Measurements on unstrained CdIn2O4 (Fd-3m) find a volume of 13.75 Å³/atom (diffraction). When spinel CdIn2O4 [Fd-3m] (under biaxial strain of +1% in the (110) plane) is calculated with vdW-DF-cx, the V/N is 14.4 Å³ per atom.